Calculated properties

* CaNi2AgZn2 (P-3m1): PBEsol volume per atom 16.2 A^3/atom
* La2IrGaSb (#123): HSE06 calculated E_g 0.00 eV
* Hf2RuCu (#225), [110] axis strained uniaxially by -0.8%: PBEsol (remark: without LO-TO splitting) ω_max(Γ) 165 cm^-1
* BaCuZn3 (I4mm): PBEsol enthalpy of formation -0.10 eV/atom
* Cd3ZnSe4 (Amm2), +1.2% shear strain between [010] and [100]: Stillinger-Weber (force field) energy relative to the unstrained structure 0.302 meV atom⁻¹, shear stress 0.307 GPa
* KHI2 (#140), (001) biaxial strain, ε = +1.5%: PBEsol+D3(BJ) volume per atom 31.0 A^3/atom
* Ga3PSb2 (#156), +3% [0001]/[11-20] shear strain: PBEsol lowest zone-center optical phonon frequency (negative if imaginary) 39.70 cm^-1
* Nb5Ru (#123), [100] axis strained uniaxially by -0.8%: PET-OMat-S (machine-learned potential) (remark: without LO-TO splitting) ω_max(Γ) 239 cm^-1
* CaPtMnSi2 (I-4m2): PBEsol+SOC magnetic moment 0.53 Bohr magnetons per atom
* Ni2AuAl (P4/mmm), on the lattice of Ni2AuGa: rSCAN magnetic moment 0.00 Bohr magnetons per atom
* TiCrSi3C5 (#156): SevenNet-0 (machine-learned potential) lowest zone-center optical phonon frequency (negative if imaginary) 77.91 cm^-1
* CsNa2I3 (#164): HSE06 calculated E_g 4.45 eV
* pyrochlore Lu2V2O7, [110] axis strained uniaxially by +2.4%: BLYP magnetic moment 0.18 Bohr magnetons per atom [experiment: Lu2V2O7 (Fd-3m): net moment 0.176 μB/atom (at 5 K, by magnetisation measurements, on a polycrystal)]
* KNa4F5 (R-3m): LDA direction-averaged hole mass m_h (harmonic mean) 2.674 m_0
* RhCu2Al (F-43m): HSE06 enthalpy of formation -0.48 eV/atom
* PtCu3 (#65): HSE06 calculated E_g 0.00 eV [experiment: PtCu3 (disordered fcc (A1), Fm-3m): band gap 0 eV (metallic, no gap)]
* Zr2NiIn (#123): HSE06 elastic stiffness coefficient c33 163.2 GPa, elastic stiffness coefficient c44 27.08 GPa, Poisson's ratio (Hill) 0.405, polycrystalline P-wave velocity 4.371 km/s, transverse sound velocity v_t of the polycrystalline aggregate 1.749 km/s, θ_D from elastic constants 221.2 K
* VMo (Fd-3m): LAK electronic DOS in a window of about ±0.2 eV centered on the Fermi energy 0.972 states/eV per atom, mean magnitude of the group velocity on the Fermi surface 4.687 10⁵ m/s
* KSr4 (#166): PBEsol enthalpy of formation 0.08 eV/atom
* LaCu2AsP (#107): SevenNet-0 (machine-learned potential) (remark: doubtful: it relaxed to a cell whose proportions differ from the given one's by over 8%) lowest zone-center optical phonon frequency (negative if imaginary) 29.24 cm^-1
* RbAgAu2Se2 (#12): PBEsol effective mass of electrons 0.33 m_0
* InAl2P3 (#156), P = 1 GPa: PBEsol (remark: without LO-TO splitting) ω_max(Γ) 443 cm^-1
* HgMgZnS2Se (#6): LDA (remark: doubtful: the gap is so narrow that the bands may be inverted) direction-averaged hole mass m_h (harmonic mean) 0.156 m_0
* ordered In0.5Al0.5P0.5As0.5 (#25), (001) biaxial strain, ε = +1%: M06-SX calculated lowest direct bandgap 1.939 eV
* LaVO4 (P4/nbm), at 3 GPa: optPBE-vdW calculated E_g 2.49 eV [experiment: LaVO4 (monoclinic monazite, P21/c) at ambient pressure: band gap 3.5 eV (powder)]
* MoNi5 (P-62m): PET-OMat-S (machine-learned potential) G_VRH 80.32 GPa, Young's modulus E in the Hill approximation 214.4 GPa, elastic stiffness coefficient c11 341.4 GPa, elastic stiffness coefficient c12 178.6 GPa, elastic stiffness coefficient c13 130.8 GPa, elastic stiffness coefficient c33 377.6 GPa
* Ca4H6BrCl (#12), (010) biaxial strain, ε = +1.5%: r2SCAN static relative permittivity 14.1
* SrMgO2 (#152): PBEsol+D3 K_0 96 GPa
* D022-Mn3Ga (#139): PBEsol+DMFT largest screened d-shell local moment in the paramagnetic phase 2.936 μ_B, max. d-shell μ_inst 3.269 μ_B
* B3N2P (#119), (110) biaxial strain, ε = -0.75%: r2SCAN ε_zz (z normal to the (110) plane) 0.323 %
* Cd2MnI2Cl4 (#12): LDA enthalpy of formation -1.12 eV/atom
* Hf3Si (#221): HSEsol (remark: doubtful) electronic DOS in a window of about ±0.2 eV centered on the Fermi energy 0.532 states/eV per atom